r2SCAN with independent particles and r2SCAN's gap, at long wavelengths gives cesium hexafluorotantalate (space group No. 148) (gap: own, wavelength: 589, thickness: 500) a long-wavelength refractive index (IPA) of 1.54 and a Δn(ω→0) in the IPA of 0.013.
r2SCAN with independent particles and HSE06's gap, at long wavelengths predicts that YInSe2 (space group R-3m) (gap: HSE06, wavelength: 589, thickness: 500) has a long-wavelength refractive index (IPA) of 2.87 and a Δn(ω→0) in the IPA of 0.167.
r2SCAN with independent particles and r2SCAN's gap, at long wavelengths predicts that Na2HfF6 (space group P-31m) (gap: own, wavelength: 589, thickness: 500) has a long-wavelength refractive index (IPA) of 1.46 and a Δn(ω→0) in the IPA of 0.004.
r2SCAN with independent particles and HSE06's gap, at long wavelengths gives Ba2Mg3GeSb2 (space group No. 194) (gap: HSE06, wavelength: 589, thickness: 50) a long-wavelength refractive index (IPA) of 3.41 and a Δn(ω→0) in the IPA of 0.139.
r2SCAN+rVV10 with independent particles and HSE06's gap, at long wavelengths predicts that RbICl (space group No. 139) (gap: HSE06, wavelength: 589, thickness: 500) has a long-wavelength refractive index (IPA) of 1.93 and a Δn(ω→0) in the IPA of 0.797.
r2SCAN with independent particles and HSE06's gap, at long wavelengths gives rock-salt cesium fluoride (gap: HSE06, wavelength: 589, thickness: 500) a long-wavelength refractive index (IPA) of 1.52 and a Δn(ω→0) in the IPA of 0.000. Experiment gives it a refractive index of 1.478 (at 589.3 nm, immersion method).
r2SCAN with independent particles and G0W0's gap, at long wavelengths predicts that Na2AuAs (space group No. 63) (gap: G0W0, wavelength: 589, thickness: 100) has a long-wavelength refractive index (IPA) of 3.38 and a Δn(ω→0) in the IPA of 1.487.
r2SCAN with independent particles and HSE06's gap, at long wavelengths predicts that NbSe2Cl2 (space group No. 12) (gap: HSE06, wavelength: 589, thickness: 500) has a long-wavelength refractive index (IPA) of 2.49 and a Δn(ω→0) in the IPA of 0.221.